Formula  Symmetry  Case  measured  Theory  Remark  Result
SnGeSi2O8  Cmm2  -  -  r²SCAN  -  direction-averaged hole mass m<sub>h</sub> (harmonic mean) 1.394 m0
FeCoNi2  R3m  -  -  r2SCAN+rVV10  -  mean density of states in a window of roughly ±0.2 eV centred on E<sub>F</sub> 0.910 states/eV per atom; degree of spin polarisation around E<sub>F</sub> -69.25 %; largest on-site spin moment 3.071 Bohr magnetons
MnFePtNi<sub>5</sub>  Immm  ε = +2% along [001], all other strain components zero  -  GGA-PBEsol  -  total magnetic moment per atom 1.21 μ_B/atom
CO<sub>2</sub>  P3<sub>1</sub>21  -  -  GGA-PBE  doubtful: it includes the strain energy of another functional's geometry  ΔE relative to P6222 -158.6 meV atom⁻¹
ZrTiO4  I-4m2  -  ZrTiO4 (Pbcn): formation enthalpy = -2024.1 kJ/mol (298 K)  GGA-PBEsol  -  enthalpy of formation -3.28 eV per atom
PtNi<sub>3</sub>Ge<sub>2</sub>Si<sub>2</sub>  Pm  -  -  GGA-PBEsol  -  unit-cell edge length a 5.320 Å; lattice parameter b 3.456 Å; lattice constant c 5.774 Å; calculated density 8.957 g/cm³; mean distance to the closest neighbouring atom 2.327 Å; β (conventional cell) 90.39 degrees
Zr5S9Se  P3m1  -  -  MACE-MPA-0+D3(BJ) (machine-learned potential)  -  elastic modulus C<sub>44</sub> 6.71 GPa; VRH Poisson's ratio 0.279
PbMgZr<sub>2</sub>O<sub>6</sub>  R3m  -  -  GGA-PBEsol  -  direction-averaged hole mass m<sub>h</sub> (harmonic mean) 1.754 m0
Hf<sub>2</sub>ZrTiS<sub>8</sub>  P2/m  uniaxial strain ε = +4.5% along [010]  -  GGA-PBE  -  computed E<sub>g</sub>^dir 0.438 eV
VTaO4  Cmc21  -  -  PBE+U  doubtful  direction-averaged hole mass m<sub>h</sub> (harmonic mean) 4.463 m0
zinc-blende MgO  -  -  MgO (Fm-3m): shear modulus = 130 GPa, Young's modulus = 294.7 GPa (ceramic, 298 K, density 3.506 g/cm3), Poisson's ratio = 0.18 (295 K, Voigt-Reuss-Hill average of measured elastic constants), longitudinal speed of sound = 9.5 km/s (298 K)  GGA-PBEsol  -  polycrystalline shear modulus in the Voigt-Reuss-Hill approximation 46.23 GPa; E<sub>Hill</sub> 123.1 GPa; energy relative to wurtzite 35.24 meV atom⁻¹; VRH Poisson's ratio 0.332; polycrystalline longitudinal elastic wave velocity v<sub>l</sub> 8.094 km s⁻¹
hexagonal-diamond Ge  P6<sub>3</sub>/mmc  -  Ge (Fd-3m): volume = 22.63 Å³/atom (diffraction)  r²SCAN  -  cell volume per atom 22.9 A^3/atom